{"formula": "rhombohedral CrCl3", "xc": "r²SCAN+U+rVV10", "calculated VBM–CBM gap [eV]": 2.63, "measured": "optical gap = 1.76 eV (single crystal, low-temperature absorbance)"}
{"formula": "W6TeI10", "sg": "R32", "xc": "HSE06", "calculated VBM–CBM gap [eV]": 2.35}
{"formula": "Hf11WN16", "sg": "P2, No. 3", "case": "nonmagnetic calculation", "xc": "r²SCANh", "calculated VBM–CBM gap [eV]": 0.48}
{"formula": "LiReO4", "sg": "I41cd", "xc": "HSE06", "calculated VBM–CBM gap [eV]": 5.72}
{"formula": "Cu3ScS3", "sg": "R-3, No. 148", "xc": "HSE06", "calculated VBM–CBM gap [eV]": 1.95, "measured": "Cu3ScS3 (trigonal, P-3): band gap = 1.86 eV (thermal gap from conductivity)"}
{"formula": "Ca5Ge2Te2", "sg": "Cmce, No. 64", "xc": "r²SCANh", "calculated VBM–CBM gap [eV]": 1.68}
{"formula": "Mo3SClF23", "sg": "I4mm, No. 107", "xc": "HSE06", "calculated VBM–CBM gap [eV]": 3.98}
{"formula": "RbTlCa2Re2O10", "sg": "P4/nmm, No. 129", "xc": "r2SCAN", "calculated VBM–CBM gap [eV]": 1.20}